Compound & Symmetry & System & Theory & Result & expt. \\
\hline
CdSiP$_{2}$ chalcopyrite & - & cadmium-site tantalum (TaCd), 1-in-10 replacement & B3LYP & calculated maximum gap around the Fermi energy 0.919 eV; calculated HOMO-LUMO gap 0.915 eV; net spin magnetic moment per cell 1 μB; largest local magnetic moment (spin contribution) 0.451 μB & undoped CdSiP2 (I-42d): band gap 2.2 eV \\
InGa$_{3}$P$_{2}$As$_{2}$ & P3m1 & - & HSE & calculated maximum gap around the Fermi energy 1.409 eV; calculated HOMO-LUMO gap 1.409 eV & - \\
Mg2C & Fm-3m & - & GW (G₀W₀@HSE06) & calculated maximum gap around the Fermi energy 1.259 eV; calculated HOMO-LUMO gap 1.259 eV & - \\
RbAuCl$_{4}$ & C2/c & chlorine-site selenium (SeCl) (4-fold site), 1-in-24 replacement & M08-SO & calculated maximum gap around the Fermi energy 4.726 eV; calculated HOMO-LUMO gap 4.726 eV; net spin magnetic moment per cell 1 μB; largest local magnetic moment (spin contribution) 0.608 μB & undoped RbAuCl4 (layered ABX4 type, monoclinic, C2/c): optical gap 2.37 eV (powder absorption spectroscopy) \\
SbS$_{2}$ & C2/m & - & mTASK & calculated maximum gap around the Fermi energy 2.164 eV; calculated HOMO-LUMO gap 2.164 eV & - \\
In3AlSe6 & Cm & - & r2SCAN+D3(BJ) & calculated maximum gap around the Fermi energy 0.691 eV; calculated HOMO-LUMO gap 0.691 eV & - \\
BaAg$_{2}$GeS$_{4}$ & I222 & neutral missing sulfur atom (VS), 32-atom supercell & HSE & calculated maximum gap around the Fermi energy 2.016 eV; calculated HOMO-LUMO gap 2.016 eV & undoped BaAg2GeS4 (I-42m): band gap 2.02 eV (powder, UV-Vis-NIR diffuse reflectance) \\
CuTaO$_{3}$ & C2/m & tantalum-site vanadium (site 1 of 2), V doping level: 25% & HSE & calculated maximum gap around the Fermi energy 1.874 eV; calculated HOMO-LUMO gap 1.874 eV & undoped CuTaO3 (R-3c): band gap 2.23 eV (powder, diffuse reflectance) \\